## monoclinic AlB4N5 (Cm, monoclinic), at 8 GPa
GFN1-xTB (tight binding) results
atomic volume: 8.5 A^3/atom

## cubic double perovskite BiBa2SbO6, +2.4% biaxial strain in the (001) plane
PBEsol+D3 results
atomic volume: 16.4 A^3/atom
experimental value: unstrained BiBa2SbO6 (Fm-3m): volume = 15.79 Å³/atom (diffraction)

## trigonal niobium hemicarbide (P-3m1, trigonal), +1.5% uniaxial strain along [11-20]
DFT (PBE) results
atomic volume: 14.1 A^3/atom

## orthorhombic Sn4Pt (Ccce, orthorhombic), -3.6% biaxial strain in the (001) plane
DFT-LDA results
atomic volume: 21.7 A^3/atom
experimental value: unstrained Sn4Pt (Ccce): volume = 23.39 Å³/atom (diffraction)